| Compound | Symmetry | System | Functional | Result | experimental value |
|---|---|---|---|---|---|
| InAl₃P₃As | P3m1 | - | GFN1-xTB (tight binding) | bulk modulus 68 GPa | - |
| Pd2NiSn | P4/mmm | - | HSE06 hybrid DFT | average volume per atom 14.9 Å3/atom | - |
| stannite CuMn₂InSe₄ | - | +0.5% uniaxial strain along [110] | HSE06 hybrid DFT | mean transverse strain ε_trans -0.176 % | - |
| MoNiAg2Al6 | Amm2 | -3% uniaxial strain along [100], other dimensions held | vdW-DF-cx | mean density of states in a window of roughly ±0.2 eV centred on E_F 0.336 states/eV per atom | - |
| Co₂O₃ | Ia3̄ | - | GGA-PBEsol | Hill-averaged shear modulus G_H 122.5 GPa; Young's modulus E in the Hill approximation 317.6 GPa; elastic modulus C11 407.2 GPa; elastic modulus C12 186.2 GPa; elastic modulus C44 131.2 GPa | - |
| CaIn₂S₄ | R3m | - | DFT-LDA | average volume per atom 24.8 Å3/atom | CaIn2S4 (Fd-3m): volume = 22.33 Å³/atom (diffraction) |
| scheelite-type LuVO₄ | I4₁/a | - | r2SCAN meta-GGA | average volume per atom 11.4 Å3/atom | LuVO4 (I41/amd): volume = 12.80 Å³/atom (298 K, diffraction) |
| C₆H₈B₂O₄ | P1̄ | +2.4% biaxial strain in the (010) plane, other dimensions held | GW (G₀W₀@r²SCAN) | calculated E_g^dir 6.040 eV | - |